Formula & Case & Theory & Computed band-gap energy [eV] & experiment \\
\hline
anatase titania & ε = -1.5% along [100], all other strain components zero & MS0 & 2.69 & unstrained TiO2 (I41/amd): optical gap = 3.2 eV (the edge, not the first allowed direct transition, at room temperature, by optical absorption) \\